Simulation summary

When diaspore-type HGaO2 (010) (film 4.5 angstroms in thickness) is calculated with LDA, the ionization energy is 8.6 eV. We ran rSCAN on In2AlAs2Sb (010) (space group Imm2, orthorhombic) (film 8.6 angstroms in thickness) and found that its ionization energy is 4.9 eV. When a freestanding sheet of MnS2 (space group P-1, triclinic) (2-layer stack) is calculated with r2SCAN, the ionization energy is 5.9 eV. We ran r²SCAN+D3(BJ) on a sheet of Mo2S3Se (space group C2/m) (2 layers) and found that its ionization energy is 5.8 eV. We ran HSE06@PBE on antifluorite Mg2Ge (111) (film 11.0 angstroms in thickness) and found that its ionization energy is 3.5 eV. When zinc-blende SiGe (110) (hydrogen-terminated film, 9.9 Å thick) is calculated with PBE0@PBE, the ionization energy is 5.3 eV. When the (11-20) surface of AlBN2 (space group P3m1) (8.6 Å film) is calculated with LDA, the ionization energy is 5.4 eV. We ran PBE on the (11-20) surface of ZnSiN2 (space group R3m) (9.2 Å film) and found that its ionization energy is 5.4 eV. We ran HSE06@PBE on Cd2SeTe (11-20) (space group R3m, rhombohedral) (film 6.7 angstroms in thickness) and found that its ionization energy is 5.9 eV. When Cd2ZnS2Se (010) (space group Cm, monoclinic) (film 4.0 angstroms in thickness) is calculated with LDA, the ionization energy is 6.0 eV. When a freestanding sheet of rhombohedral Sb2Te3 (1L nanosheet) is calculated with HSE06, the ionization energy is 5.3 eV. When a freestanding sheet of Hf3S4Se2 is calculated with HSE03 (remark: doubtful), the ionization energy is 6.3 eV. We ran r²SCAN+D3(BJ) on InGa3N4 (010) (space group Cm, monoclinic) (film 8.2 angstroms in thickness) and found that its ionization energy is 5.8 eV. We ran r2SCAN on a freestanding sheet of W3Te2Se4 and found that its ionization energy is 5.1 eV. When InGaSb2 (11-20) (space group P3m1, trigonal) (film 11.1 angstroms in thickness) is calculated with LDA, the ionization energy is 4.7 eV. When CdZnSSe (11-20) (space group P3m1, trigonal) (film 4.1 angstroms in thickness) is calculated with PBEsol, the ionization energy is 6.2 eV. We ran PBEsol on MgO (001) (space group Fm-3m, cubic) (film 12.6 angstroms in thickness) and found that its ionization energy is 5.3 eV. Experimentally, MgO (Fm-3m) has an ionisation energy of 6.7 eV (MIES). We ran PBEsol on monoclinic GaAlO3 (100) (space group C2/m, monoclinic) (film 11.8 angstroms in thickness) and found that its ionization energy is 7.2 eV. We ran PBE on HfO2 (001) (space group Pbca, orthorhombic) (film 15.2 angstroms in thickness) and found that its ionization energy is 7.2 eV. We ran optB88-vdW on the (010) surface of brookite (TiO2) (film 9.3 angstroms in thickness) and found that its ionization energy is 7.9 eV. In the lab, TiO2 (phase not stated) shows an ionisation energy of 7.3 eV. When Al3As2Sb (010) (space group Imm2, orthorhombic) (film 12.5 angstroms in thickness) is calculated with PBE, the ionization energy is 4.9 eV. We ran PBE+D3(BJ)+SOC on a freestanding sheet of beta-GaSe (space group P6_3/mmc, hexagonal) (2-layer stack) and found that its ionization energy is 5.5 eV. Experiment gives GaSe (P-6m2) an ionisation energy of 5.4 eV (ultraviolet photoemission in ultrahigh vacuum). When Zn2STe (11-20) (space group R3m, rhombohedral) (film 4.0 angstroms in thickness) is calculated with PBE, the ionization energy is 5.7 eV. When Al3B2P5 (100) (space group Imm2, orthorhombic) (film 3.6 angstroms in thickness) is calculated with PBE, the ionization energy is 5.6 eV. When double perovskite Sr2ZnWO6 (010) (space group P2_1/c, monoclinic) (film 5.6 angstroms in thickness) is calculated with PBEsol, the ionization energy is 5.2 eV. We ran HSE06@PBE on corundum-type In2O3 (0001) (space group R-3c, rhombohedral) (film 4.9 angstroms in thickness) and found that its ionization energy is 6.8 eV. In the lab, In2O3 (Ia-3) shows an ionisation energy of 8.15 eV. We ran PBEsol on InScO3 (001) (space group C2/m, monoclinic) (film 19.7 angstroms in thickness) and found that its ionization energy is 6.5 eV. When a freestanding sheet of alpha-GeSe (4-layer stack) is calculated with r²SCAN+rVV10, the ionization energy is 4.7 eV. In experiments on GeSe (orthorhombic (GeS-type, Pnma)), the ionisation energy is 5.47 eV (photoemission). When Ga2CS (11-20) (space group R3m, rhombohedral) (film 5.3 angstroms in thickness) is calculated with HSE06@PBE, the ionization energy is 5.4 eV. When P incorporated on the Te sublattice in a sheet of PtTe2 (P doping level: 4.17%) is calculated with HSE06, the ionization energy is 5.0 eV. We ran PW91 on gamma-LiAlO2 (001) (film 7.8 angstroms in thickness) and found that its ionization energy is 6.4 eV. We ran PBEsol on InGaAlSb3 (11-20) (space group P3m1, trigonal) (film 6.7 angstroms in thickness) and found that its ionization energy is 4.7 eV.